First-principles data

PBEsol predicts that CuPt-ordered InGaSb₂ has a unit cell dimension a of 4.467 angstrom, a lattice parameter c of 21.93 angstrom, a volumetric mass density of 5.628 g cm⁻³, a mean nearest-neighbour (NN) spacing of 2.693 angstrom and a separation of the closest pair of atoms of 2.646 angstrom.
PW91 gives TeSe (P4/mmm) a computed VBM–CBM gap of 0.00 eV. In experiments on Se0.5Te0.5 (alloy, P3121), the optical gap is 0.75 eV (approximate, nominal composition, optical absorption).
PBEsol predicts that the MnCoNi₂B₂ (110) surface (Fmm2) (3.6 Å thick film) has an electronic density of states near the Fermi level (within about 0.2 eV) of 0.881 states/eV per atom and a highest spin magnetic moment among all atomic sites of 3.261 μ_B.
PBEsol predicts that the TiWNi₂ (110) surface (P4/mmm) (3.7 Å thick film) has a surface energy γ of 2.43 J/m2.
LDA gives the AlSb (110) surface (F-43m) (4.4 Å thick film) a computed direct gap E_g,dir of 1.581 eV. Measurements on bulk AlSb (F-43m) find a smallest direct gap of 2.3 eV (300 K).
SevenNet-0+D3(BJ) (machine-learned potential) predicts that a Ge-for-Si substitution in willemite-II Si₃N₄ (on 1 of 12 sublattice sites) has a substitution energy of 2.38 eV.
r2SCAN gives the WHfO₄ (100) surface (Pmn2₁) (7.6 Å thick film) (remark: doubtful: it includes the strain energy of another functional's geometry) a surface energy γ of 1.50 J/m2.
PBEsol predicts that the CsLuS₂ (11-20) surface (P6₃/mmc) (3.9 Å thick film) has an electron affinity (EA) of 2.16 eV.
r2SCAN predicts that a neutral Ca-on-Mo antisite (site 2 of 2) in CaPbMo2O8 (I-4) (24-atom cell, from the pure elements) has an E_f of 4.68 eV.
LDA (VWN) gives a (0001) slab of Ru (~13 Å thick, outermost Ru replaced by Pd) an electronic density of states near the Fermi level (within about 0.2 eV) of 1.037 states/eV per atom.
GFN1-xTB (tight binding) predicts that SnSi₅Ge₆ (P3m1) has a polycrystalline shear modulus in the Voigt-Reuss-Hill approximation of 33.92 GPa, a polycrystalline Young's modulus (Hill) of 87.95 GPa, a C11 of 120.6 GPa, a C12 of 50.21 GPa and a C13 of 42.71 GPa.
HSE06 gives a two-dimensional crystal of CrSiTeS₂ (remark: not the ground state) an ionisation energy of 5.95 eV.
PBE predicts that the CaFe₂PAs (100) surface (I4mm) (7.8 Å thick film) (remark: doubtful) has an electronic density of states near the Fermi level (within about 0.2 eV) of 1.134 states/eV per atom.
PBE gives Au (Im-3m) an electronic density of states near the Fermi level (within about 0.4 eV) of 0.239 states/eV per atom.
PBE gives the vacancy-ordered double perovskite Rb₂TiCl₆ (111) surface (17.7 Å thick film) an electron affinity (EA) of 4.50 eV.
PBE gives neutral P on the Ga site in GaAlPSb (Pmm2) (32 atoms/cell) a computed largest energy gap near the Fermi level of 0.291 eV and a computed energy gap between occupied and unoccupied states of 0.291 eV.
PBEsol predicts that SrCu₂Sb₂ (P4/nmm) has an electronic density of states near the Fermi level (within about 0.4 eV) of 0.288 states/eV per atom.
r2SCAN+D4 predicts that Cd₂SeS (P4/mmm) has a bulk modulus of 79 GPa.
RPBE gives the (001) surface of ZrTa2Si6 (C222) (20.1 Å film) (remark: doubtful: it includes the strain energy of another functional's geometry) a surface energy γ of 2.18 J/m2.
r2SCAN+rVV10 predicts that Pt₂GeSi (P2₁/c) has an electronic density of states near the Fermi level (within about 0.4 eV) of 0.246 states/eV per atom.
PBE gives the α-WSi₂ (100) surface (8.1 Å thick film) a mean nearest-neighbour (NN) spacing of 2.564 angstrom, a slab thickness between the outermost nuclei of 6.395 angstrom and a separation of the closest pair of atoms of 2.525 angstrom.
PBEsol gives the (001) surface of LiScO2 (P41212) (9.9 Å film) an electron affinity (EA) of 1.58 eV.
r2SCAN gives the MnCu₂ (0001) surface (P-3m1) (12.5 Å thick film) (remark: doubtful: it includes the strain energy of another functional's geometry) a surface energy γ of 1.79 J/m2.
PET-OMAD-S (machine-learned potential) predicts that Rb₂NiF₆ (Fm-3m) has a cell volume per atom of 16.7 Å³ per atom. As measured, it has a volume of 16.83 Å³/atom (diffraction).
TPSS gives CsRbSnBr₆ (F-43m) (remark: doubtful: it includes the strain energy of another functional's geometry) a formation energy of -1.36 eV per atom.
WC predicts that HgZn3S2Se2 (Cm) (remark: doubtful: it includes the strain energy of another functional's geometry) has a formation energy of -0.58 eV per atom.
r2SCAN+SOC gives SnCdSeTe (R3m) an electronic density of states near the Fermi level (within about 0.4 eV) of 0.123 states/eV per atom.
PET-OMAD-S (machine-learned potential) gives the B1 ScN (110) surface (12.8 Å thick film) a surface energy γ of 2.88 J/m2.
r2SCAN predicts that the GaAl₂P₂N (100) surface (Imm2) (9.0 Å thick film) (remark: doubtful: it includes the strain energy of another functional's geometry) has a surface energy γ of 0.97 J/m2.
PBE gives the SrCaSi (010) surface (Pnma) (9.8 Å thick film) a computed VBM–CBM gap of 0.60 eV.
PW91 predicts that TaNbCN (P3m1) (remark: doubtful: it includes the strain energy of another functional's geometry) has a mixing enthalpy with respect to P-6m2 TaNbN₂ and P-6m2 TaNbC₂ of -33.51 meV per atom.
MACE-MPA-0 (machine-learned potential) predicts that KLaTi2O6 (I-42m) has a cell volume per atom of 12.1 Å³ per atom.